Simulation summary

Compound	Symmetry	System	Functional	Result	observed
CdI2-type MgBr2	P-3m1	-	HSE06 hybrid DFT	computed least direct gap 5.49 eV	band gap 8.2 eV
cubic Laves phase EuPd2	-	-	r2SCAN meta-GGA	largest atomic moment 6.87 μB; magnetisation 1.41 T; size of the spin polarisation at Fermi level 80 %; lead of parallel spins over the best other order 32 meV per magnetic atom	ordered moment 7 μB (single crystal, for Eu, magnetization), net moment 2.33 μB/atom (by magnetisation measurements, on a single crystal)
LuHfNbO6	No. 9	-	HSE06 hybrid DFT	net magnetic moment 0.00 μB per atom	-
Ni5P	No. 63	-	DFT (PBE)	net magnetic moment 0.00 μB per atom	-
Ir2Bi7I3	Cm	-	HSE06 hybrid DFT	computed band gap 0.53 eV	-
CaCdSb2	No. 44	-	r2SCAN+rVV10	density 6.03 g/cm³; energy above competing phases 27 meV/atom; cohesive energy 2.90 eV/atom; states at Fermi level 0.11 per eV per atom	-
LiMn3C	No. 221	-	r2SCAN meta-GGA	formation energy -0.01 eV per atom	-
AcOCl	P4/nmm	-	rev-vdW-DF2	density 7.25 g/cm³; energy above competing phases -227 meV/atom	density 7.23 g/cm³ (PbFCl type, X-ray density from lattice constants, X-ray diffraction)
KBaSb	P63/mmc	-	an optimally tuned hybrid with spin-orbit coupling	computed band gap 0.96 eV	-
TiOs3	No. 221	-	DFT (PBE)	density 17.56 g/cm³; energy above competing phases 229 meV/atom; cohesive energy 7.75 eV/atom; states at Fermi level 1.35 per eV per atom	-
BaCu2ThSe4	C2/m	gap: HSE06, wavelength: 589, thickness: 500	an independent-particle absorption spectrum (r2SCAN+rVV10, shifted to HSE06's gap)	computed height of the onset of absorption above the band gap 0.55 eV; refractive index at 589 nm 2.98; birefringence at 589 nm 0.035	-
Si3N4	R3c	-	DFT (PBE)	shear modulus 132 GPa; Young's modulus 331 GPa	Si3N4 (P63/m): Young's modulus 310 GPa (ceramic, hot-pressed, Si3N4 > 95%); Si3N4 (β, P63/m): shear modulus 120 GPa (ceramic, sintered with 2 wt% Al2O3 and 6 wt% Y2O3, over 99.5% dense)
LaBr	No. 221	-	DFT (PBE)	formation energy -1.09 eV per atom	-
BaAgSF	No. 129	-	G₀W₀@HSE06	least direct gap by G0W0 from HSE06 3.08 eV; excess of the least direct gap over the band gap by G0W0 from HSE06 0.00 eV	-
YPd2Sn	No. 225	-	r2SCAN meta-GGA	density 9.06 g/cm³; energy above competing phases 27 meV/atom; cohesive energy 4.77 eV/atom; states at Fermi level 0.46 per eV per atom	-
SeO2	Ama2	no spin	r2SCAN+rVV10	formation energy -0.72 eV per atom	SeO2 (P42/mbc): formation enthalpy -56.4 kcal/mol (298 K)
Na11HgMo4F22	No. 2	-	r2SCAN+U	volume 14.4 Å³ per atom	-
MgNiSb	P4/nmm	-	r2SCAN+rVV10	volume 18.1 Å³ per atom	-
LiMnF3	No. 155	-	r2SCAN meta-GGA	computed least direct gap 3.73 eV	-
Th(SO4)(TeO3)	No. 14	-	r2SCAN meta-GGA	volume 14.5 Å³ per atom	volume 14.48 Å³/atom (293 K, diffraction)
BaAgP7	No. 4	-	HSE06 hybrid DFT	computed band gap 2.23 eV	-
TlSb2O6	No. 162	-	r2SCAN meta-GGA	density 7.09 g/cm³; energy above competing phases 41 meV/atom; cohesive energy 4.03 eV/atom; states at Fermi level 0.27 per eV per atom	-
NaLi2BeAlS4	No. 12	-	r2SCANh	formation energy -1.36 eV per atom	-
LiGaO2	No. 33	-	evGW0	computed band gap 6.54 eV	band gap 5.6 eV (orthorhombic)
LiWN2	No. 194	-	r2SCAN meta-GGA	volume 9.6 Å³ per atom	-
Ag2Mn3Cl8	No. 166	-	r2SCAN+U	density 3.59 g/cm³; energy above competing phases 10 meV/atom	-
CuCr2Se2SCl	No. 76	-	r2SCAN meta-GGA	net magnetic moment 0.86 μB per atom	-
RbK3O2	P4/nmm	-	r2SCAN meta-GGA	density 2.88 g/cm³; energy above competing phases 7 meV/atom; cohesive energy 2.63 eV/atom	-
inverse perovskite LiBaF3	-	-	HSE06 hybrid DFT	computed least direct gap 8.75 eV	optical gap 10.08 eV (single crystal, VUV absorption edge)
LaCoO3	No. 160	-	r2SCAN+U	formation energy -2.30 eV per atom	LaCoO3 (R-3c): formation enthalpy -1232 kJ/mol (powder, 298.15 K, acid solution calorimetry)
NaClO4·H2O	No. 33	start: r²SCAN	GW (G₀W₀@r2SCAN)	computed band gap 10.02 eV	-
Mn3Al	No. 139	-	r2SCAN meta-GGA	largest atomic moment 3.61 μB; magnetisation 0.44 T; size of the spin polarisation at Fermi level 79 %; lead of parallel spins over the best other order -146 meV per magnetic atom	-